DFT (PBE) predicts that the (001) surface plane of TiO₂ (space group Pnma, #62) (13.6 Å thick layer) has a calculated direct gap Eg,dir of 2.628 eV. In the lab, bulk TiO2 (anatase, I41/amd) shows a smallest direct gap of 3.98 eV (experiment quoted from earlier work).